DFT results

Within PBE+D3(BJ), a 2D slab of Sb2SSeTe (R3m) (1 layer) is found to have a calculated band gap of 0.99 eV.
Within PBE, YInN2 (P4/mmm) (remark: doubtful: it includes the strain energy of another functional's geometry) is found to have a formation energy of -0.70 eV/atom.
Within SevenNet-0 (machine-learned potential), a (010)-oriented surface of Ti4CN3 (C2/m) (7.5 Å film) is found to have a surface energy of 2.75 J/m2.
Within PBE, substitutional palladium on the titanium site (6-fold site) in HfTiO4 (Cm) (1 in 8) is found to have a lattice constant a of 12.88 Å, a lattice constant b of 3.912 Å, a lattice constant c of 6.808 Å, a mean distance from the doped site to its 6 nearest neighbours of 2.052 Å and a change in volume per atom of 0.487 %.
CoPtAl2 (P21) was studied in PBEsol, where its shortest distance between two atoms equals 2.410 Å.
The (11-20) surface of Mg2CdZnS4 (P3m1) (4.0 Å film) was studied in PBE, where its electron affinity equals 3.42 eV.
When Si3N4 (phase not stated) is measured, the mean surface energy is 1.8 J/m² (powder, clean, not oxidised). Within PBE, a (0001)-oriented surface of beta-Si3N4 (4.4 Å film) (remark: doubtful: it includes the strain energy of another functional's geometry) is found to have a surface energy of 2.82 J/m2.
A neutral vacancy on the cadmium sublattice in defect chalcopyrite CdGa2Se4 (under +3% of biaxial strain in the (001) plane, 35-atom cell) was studied in PBEsol, where its mean outward shift of the defect site's first shell of neighbours equals -0.255 Å and its largest shift of a host atom equals 0.306 Å.
A (001)-oriented surface of W2MoSi6 (C222) (6.6 Å film) was studied in MS2, where its work function equals 4.30 eV.
Within HSE03, Mg2BiSb3O12 (Cmm2) is found to have a calculated band gap of 1.92 eV.
GeSi2N4 (Pm) was studied in PBEsol, where its volume equals 11.2 Å³/atom.
In the lab, Ni3Fe (Pm-3m) shows a volume of 11.14 Å³/atom (diffraction). Within MEAM (force field), L12 Ni3Fe (Pm-3m) is found to have a volume of 11.2 Å³/atom.